## Zr2SnGeSbTe (P4mm, No. 99)
r²SCAN results
mass density: 7.52 g cm⁻³
decomposition energy (negative if stable): 30 meV atom⁻¹
E_coh per atom: 4.59 eV per atom
density of states at the Fermi energy: 0.20 per eV per atom

## UPt4Au (F-43m)
r²SCAN results
volume: 17.9 Å³/atom

## Sr15HgSn8O32 (Pm), (110) surface
r²SCAN results
E_surf: 1.06 J m-2

## Pb3O2(OH)2 (R3c, No. 161)
r²SCAN results
energy separation to the next band at the valence band maximum: 0.18 eV

## La3SnN (P63/mmc)
r²SCAN results
volume: 27.1 Å³/atom

## gamma-NaAlO2, (100) surface plane
r²SCAN results
VBM depth below vacuum: 5.01 eV

## Ca2Ru2Al2B (I4/mmm, No. 139)
RPA on RPBE's orbitals, for r2SCAN's lowest face results
surface energy γ (RPA): 0.63 J m-2

## Bi(SO3)F (P21/m, No. 11)
r2SCAN+rVV10, averaged at 300 K results
mean hole effective mass m_h*: 2.70 m0

## M'-YTaO4 (P2/c)
HSE06 results
net magnetization: 0.00 μ_B/atom

## MoSn15Ge16Si31As (P1, No. 1)
r²SCAN results
bulk modulus: 72 GPa

## Tl6WO12 (R-3)
r²SCAN results
mass density: 10.25 g cm⁻³
decomposition energy (negative if stable): -5 meV atom⁻¹
E_coh per atom: 3.96 eV per atom

## Zn8Ge3SiO16 (P-4m2)
r²SCAN results
net magnetization: 0.00 μ_B/atom

## Ba3NTe (Cmcm, No. 63)
r²SCAN results
formation energy from the elements: -1.14 eV per atom

## rock-salt CaSe (Fm-3m, No. 225), (100) surface plane
r2SCAN+rVV10 results
E_surf: 0.56 J m-2

## TlInTeO6 (P321, No. 150)
HSE06 results
formation energy from the elements: -1.08 eV per atom

## Ta3Au (P4/nmm), no spin
r²SCAN results
volume: 17.7 Å³/atom
lab value: Ta3Au (Pm-3n): volume = 17.78 Å³/atom (diffraction)

## Zr3GeO7 (P-1, No. 2)
r2SCANh results
theoretical direct band gap: 3.40 eV
theoretical E_g (with SOC): 3.29 eV
mass density: 5.68 g cm⁻³
decomposition energy (negative if stable): 74 meV atom⁻¹

## ScAl3N4 (I-42m, No. 121)
r²SCAN results
formation energy from the elements: -1.59 eV per atom

## Y4BiS2 (Cmcm, No. 63)
HSE06 with spin-orbit coupling results
HSE06 energy gap without minus with spin-orbit interaction: 0.00 eV

## Na5Ca7Co4N12 (Pm, No. 6)
PBEsol results
remark: the magnetic order is undecided
net magnetization: 0.02 μ_B/atom

## Ag2Cd2Be2AlBS8 (P-4, No. 81)
r2SCAN+rVV10 results
volume: 18.6 Å³/atom

## Cs2SnI6 (Fm-3m)
r2SCAN+rVV10 results
mass density: 4.86 g cm⁻³
decomposition energy (negative if stable): -34 meV atom⁻¹
E_coh per atom: 2.61 eV per atom

## Zr8O2N7 (R-3m, No. 166)
r²SCAN results
mass density: 6.79 g cm⁻³
decomposition energy (negative if stable): 207 meV atom⁻¹
E_coh per atom: 7.05 eV per atom
density of states at the Fermi energy: 0.25 per eV per atom

## Sc3Hf2B4N3 (R-3m), (01-15) surface
r²SCAN results
E_surf: 2.47 J m-2